Simulation summary

[r2SCANh] KFeO2 in Pbca, orthorhombic: unit-cell edge length a = 5.572 Å, b lattice parameter = 11.181 Å, lattice constant c = 15.877 Å [observed: a = 5.577, b = 11.227, c = 15.89 Å (diffraction, on the paper's own axes)]
[HSEsol] LiGaSe2 in Pna21: unit-cell edge length a = 6.815 Å, b lattice parameter = 8.215 Å, lattice constant c = 6.523 Å [observed: a = 6.832, b = 8.237, c = 6.535 Å (diffraction, on the paper's own axes)]
[MS2] scheelite ZrGeO4: unit-cell edge length a = 4.870 Å, lattice constant c = 10.585 Å [observed: a = 4.87, c = 10.57 Å (scheelite type)]
[revPBE] alpha-Ti2O3: unit-cell edge length a = 5.135 Å, lattice constant c = 14.063 Å [observed: a = 5.148, c = 13.63 Å (corundum type)]
[optB88-vdW] L21 Ni2VGa: unit-cell edge length a = 5.794 Å [observed: a = 5.806 Å (diffraction)]
[vdW-DF2] EuZn2P2 in P-3m1, trigonal: unit-cell edge length a = 4.232 Å, lattice constant c = 7.061 Å [observed: a = 4.086, c = 7.006 Å (single crystal, 293 K, single-crystal XRD)]
[B3LYP] L12 PdAu3 in Pm-3m, cubic: unit-cell edge length a = 4.164 Å
[r²SCAN] MoOCl2 in C2/m: unit-cell edge length a = 13.491 Å, b lattice parameter = 3.775 Å, lattice constant c = 6.552 Å, crystallographic angle β = 105.07 degrees [observed: a = 12.721, b = 3.755, c = 6.524 Å (monoclinic NbOCl2-type layered, on the paper's own axes)]
[MS2] A15 Zr3Au: unit-cell edge length a = 5.479 Å [observed: a = 5.482 Å (A15)]
[GGA-PBEsol] Lu5Si3 in P63/mcm: unit-cell edge length a = 8.135 Å, lattice constant c = 6.056 Å [observed: a = 8.241 Å (Mn5Si3 type)]
[optB88-vdW] Na2In2GeS6 in Cc, monoclinic: unit-cell edge length a = 12.279 Å, b lattice parameter = 7.790 Å, lattice constant c = 12.415 Å, crystallographic angle β = 109.21 degrees [observed: a = 12.165, b = 7.821, c = 12.236 Å (single crystal, 293 K, single-crystal X-ray diffraction, on the paper's own axes)]
[r2SCAN+D3] β-FeSi2: unit-cell edge length a = 9.761 Å, b lattice parameter = 7.673 Å, lattice constant c = 7.720 Å [observed: a = 9.877, b = 7.814, c = 7.83 Å (beta, orthorhombic, Cmce setting, powder XRD, on the paper's own axes)]
[r²SCAN] Cs2HgSe2 in Pbam: unit-cell edge length a = 8.344 Å, b lattice parameter = 10.469 Å, lattice constant c = 4.809 Å [observed: a = 8.185, b = 10.33, c = 4.711 Å (single crystal, 100 K, single-crystal X-ray diffraction, on the paper's own axes)]
[r2SCAN0] Hg3AsS4Br in P63mc, hexagonal: unit-cell edge length a = 7.463 Å, lattice constant c = 9.662 Å [observed: a = 7.43, c = 9.364 Å (hexagonal)]
[revPBE+D3] α-Bi2O3: unit-cell edge length a = 5.878 Å, b lattice parameter = 8.074 Å, lattice constant c = 7.460 Å, crystallographic angle β = 112.30 degrees [observed: a = 5.849, b = 8.164, c = 7.504 Å (alpha, monoclinic, 300 K, synchrotron powder XRD, on the paper's own axes)]
[HSE06] scheelite-type CaMoO4 in I41/a, tetragonal: unit-cell edge length a = 5.238 Å, lattice constant c = 11.455 Å [observed: a = 5.226, c = 11.43 Å (scheelite, 298 K, X-ray diffraction)]